DFT results

## RuIrNi (I4mm)
PET-OMat-S (machine-learned potential) results
atomic volume: 13 A^3/atom

## beta-divanadium nitride (P-31m)
PET-OMAD-S (machine-learned potential) results
atomic volume: 10 A^3/atom

## Ru3Rh (Pm-3m), biaxial ε∥ = +3%, (110) plane
r²SCAN results
atomic volume: 14 A^3/atom

## MnFePdNi5 (Amm2), -1.2% uniaxial strain along [010]
MACE-MPA-0 (machine-learned potential) results
atomic volume: 12 A^3/atom

## B20 manganese monosilicide (P213), biaxial ε∥ = -0.8%, (001) plane
MACE-MPA-0 (machine-learned potential) results
atomic volume: 12 A^3/atom
measured: unstrained MnSi (P213): volume 11.84 Å³/atom (diffraction)

## RuW2NbO8 (Cmmm)
GGA-PBEsol results
atomic volume: 11 A^3/atom

## HfMoN2 (P-6), +3% uniaxial strain along [0001]
GGA-PBEsol results
atomic volume: 12 A^3/atom

## Ca3Hg2 (P4/mbm)
GGA-PBE results
atomic volume: 31 A^3/atom

## TaNb2N3 (Cm)
GGA-PBE results
atomic volume: 11 A^3/atom

## ordered Hg0.5Zn0.5S0.75Se0.25 (P3m1)
GGA-PBEsol results
atomic volume: 23 A^3/atom

## Hf2P3I3 (Pm)
rev-vdW-DF2 results
atomic volume: 30 A^3/atom

## ordered In0.5Ga0.5Se0.75Te0.25 (P3m1), biaxial ε∥ = -1.6%, (0001) plane
PBE+D3(BJ) results
atomic volume: 28 A^3/atom